DFT results

When 3C-silicon carbide (under uniaxial strain of -1.2% in the [001] direction) is calculated with LDA, the volume is 10.1 Å³/atom. In the lab, unstrained SiC (F-43m) shows a volume of 10.35 Å³/atom (diffraction). When Ta3Ge2Si4 (C2) (+2% uniaxial strain along [100]) is calculated with PET-OMat-S (machine-learned potential), the volume is 15.5 Å³/atom.